First-principles data

trirutile cobalt(II) tantalate
functional: PBE0
calculated band gap: 4.71 eV
experiment: optical gap 3.22 eV (taking the gap as direct, at an unstated temperature, by diffuse reflectance, on a powder)

NiPdZn10 [#44], +0.75% [010] uniaxial strain
functional: PBEsol+DMFT
long-time d-shell moment in the paramagnet (maximum over sites): 0.040 μ_B
maximum instantaneous local moment of a d shell: 0.872 μ_B
quasiparticle mass renormalisation: 1.053